## BaTm2ZnO5 in Pnma
PBE results
a: 12.271 Å
length of lattice vector b: 5.687 Å
lattice parameter c: 7.052 Å
experimental value: a = 12.258, b = 5.684, c = 7.01 Å (diffraction, on the paper's own axes)

## cobalt(II) orthosilicate (Co2SiO4) in Pnma
revPBE results
a: 10.484 Å
length of lattice vector b: 6.028 Å
lattice parameter c: 4.865 Å
experimental value: a = 10.304, b = 6.004, c = 4.782 Å (diffraction, on the paper's own axes)

## B1 sodium iodide
r²SCAN+D3 results
a: 6.390 Å
experimental value: a = 6.47 Å

## ScCu2 in I4/mmm
SCAN results
a: 3.262 Å
lattice parameter c: 8.271 Å